NiAs2O6 in P-31m, No. 162 by DFT-r2SCAN -> calculated Eg (direct) 3.02 eV
LiCaVO4 in Cc by DFT-HSE06 -> calculated Eg (direct) 5.46 eV
MgZnPo2 in I-42d, No. 122 by DFT-HSE06 -> calculated Eg (direct) 1.14 eV
Sr4Cr5O9 in Cmmm by DFT-r2SCAN -> calculated Eg (direct) 0.71 eV
NaMo2OF5 in C2 by DFT-r2SCAN -> calculated Eg (direct) 1.69 eV
Cs2NaPrI6 in Fm-3m by DFT-HSE06 (remark: 4f levels left out) -> calculated Eg (direct) 4.03 eV
β-B2O3 by DFT-HSE06 -> calculated Eg (direct) 10.89 eV, calculated density 3.11 g/cm3 [expt.: density 3.11 g/cm³ (B2O3-II)]
NaLi2NbO4 in Pmn21, No. 31 by DFT-HSE06 -> calculated Eg (direct) 6.70 eV, calculated density 3.19 g/cm3, energy relative to the most stable decomposition products 12 meV atom⁻¹
cubic LaCuO3 by DFT-r2SCAN -> calculated Eg (direct) 0.98 eV
HfGeF8 in C2/c by DFT-r2SCAN -> calculated Eg (direct) 6.42 eV
KLiBeF4 in P63 by r²SCAN0 -> calculated Eg (direct) 10.54 eV, calculated density 2.36 g/cm3, energy relative to the most stable decomposition products -1 meV atom⁻¹
BaZn2Sb2 in P-3m1 by DFT-HSE06 -> calculated Eg (direct) 0.28 eV
GaI in Fm-3m, No. 225 by DFT-HSE06 -> calculated Eg (direct) 1.93 eV
W3TeSe5 in Cmc21, No. 36 by DFT-HSE06 -> calculated Eg (direct) 1.70 eV
Li2B2O5 in Cmcm, No. 63 by DFT-PBE -> calculated Eg (direct) 3.55 eV
rorisite (CaClF) by r²SCANh -> calculated Eg (direct) 7.16 eV, calculated density 3.06 g/cm3, energy relative to the most stable decomposition products -28 meV atom⁻¹
KTaWO6 in P41 by DFT-r2SCAN -> calculated Eg (direct) 3.81 eV
CuAlTe2 in P-4m2, No. 115 by DFT-HSE06 -> calculated Eg (direct) 1.68 eV [expt.: CuAlTe2 (I-42d): band gap 2.06 eV]
K2O in R-3m, No. 166 by vdW-DF3-opt2 -> calculated Eg (direct) 1.37 eV
Rb2Ce2ZnTe5 in Cmcm, No. 63 by r²SCAN+rVV10 -> calculated Eg (direct) 0.97 eV
clogauite-12H (PbBi4Te4S3) by DFT-HSE06 -> calculated Eg (direct) 0.69 eV
PbO in R3m, No. 160 by DFT-HSE06 -> calculated Eg (direct) 0.76 eV [expt.: PbO (P4/nmm): smallest direct gap 2.84 eV (300 K, optical absorption)]
Cu(OH)F in P212121, No. 19 by DFT-HSE06 -> calculated Eg (direct) 4.22 eV
BaMnF4 in Cmc21, No. 36 by DFT-PBE -> calculated Eg (direct) 2.72 eV